Calculated properties

Y3Ni3Cd2N2 (space group R-3m, No. 166) by DFT-HSE06 -> N(E) within ~0.4 eV of EF 0.314 states/eV per atom
CsRbLa2O4 (space group P-6m2, No. 187), -2% strain applied along the [1-100] axis by DFT-PBEsol -> effective mass of electrons 0.62 m₀
Ca2Co2O5 (space group P4/mmm, No. 123) by DFT-r2SCAN (remark: not the ground state) -> volume per atom 11 Å³/atom; vs expt.: Ca2Co2O5 (Pbcm): volume = 12.01 Å³/atom (300 K, diffraction)
Mg2CdZn2O5 (space group I-4m2) by SevenNet-0 (machine-learned potential) -> polycrystalline shear modulus in the Voigt-Reuss-Hill approximation 35.15 GPa, Hill Young's modulus EH 95.73 GPa, elastic stiffness coefficient c11 181.6 GPa, elastic stiffness coefficient c12 61.71 GPa, elastic stiffness coefficient c13 104.2 GPa, elastic stiffness coefficient c33 134.9 GPa
YTa7O19 (space group P-6c2), +1.5% biaxial strain in the (0001) plane by DFT-PBEsol -> E_strained − E_unstrained 7.310 meV per atom, mean in-plane stress (negative in compression) 6.109 GPa
BaPbTi2O6 (space group Amm2, No. 38), +0.8% strain applied along the [010] axis by SCAN -> volume per atom 13 Å³/atom
GeO2 (space group Pbca), on the lattice of TiO2 by TPSS -> optical absorption threshold at 10 per micron 3.506 eV, reflectance at 589 nm 15.63 %, refractive index at 589 nm 2.291, optical constant k at λ = 589 nm 0.176, refractive index at 193 nm 2.159, optical constant k at λ = 193 nm 0.806; vs expt.: unstrained GeO2 (quartz, P3121): refractive index = 1.735
C6H12Cl2HgN4Se3 (space group P-1, No. 2) by HSE06+D3 -> calculated minimum vertical band gap 3.325 eV
ScHf2In3 (space group Cmmm, No. 65) by PET-MAD-S 1.6 (machine-learned potential) -> bulk modulus B 77 GPa
Nb4Mn4Ni4Zn3Ga (space group P-43m) by DFT-r2SCAN -> N(E) within ~0.4 eV of EF 0.567 states/eV per atom, polycrystalline shear modulus in the Voigt-Reuss-Hill approximation 75.39 GPa, Hill Young's modulus EH 201.2 GPa, elastic stiffness coefficient c11 262.2 GPa, elastic stiffness coefficient c12 171.9 GPa, elastic stiffness coefficient c44 106.3 GPa
V3PdCu (space group I4mm, No. 107), (001) in-plane biaxial strain of +3%, no out-of-plane cell relaxation by PET-OMat-S (machine-learned potential) -> E_strained − E_unstrained 27.53 meV per atom, mean in-plane stress (negative in compression) 10.26 GPa
magnesium gallate (space group Cmce, No. 64) by LAK (remark: doubtful) -> hole conductivity effective mass (directional harmonic mean) 1.879 m₀
RbKH2I4 (space group I422, No. 97), I422 ordering, 33% unlike pairs by DFT-PBEsol -> total energy minus that of the I422 configuration in which 100% of pairs are unlike -0.934 meV per atom
NbSn2S6 (space group R-3, No. 148) by rVV10 -> bulk modulus B 37 GPa
CoPd (space group Pmma, No. 51), +3% isotropic strain within the (001) plane by MS2 -> N(E) within ~0.2 eV of EF 0.659 states/eV per atom, Fermi velocity averaged over the Fermi surface 3.999 10⁵ m/s, spin polarization near EF -57.12 %, largest local spin magnetic moment μ_spin 2.031 μB; vs expt.: unstrained Co0.5Pd0.5 (alloy, Fm-3m): ordered moment = 1.97 μB (for Co, magnetic diffuse neutron scattering)
MgNSe3 (space group R-3, No. 148) by DFT (LDA) -> N(E) within ~0.2 eV of EF 0.166 states/eV per atom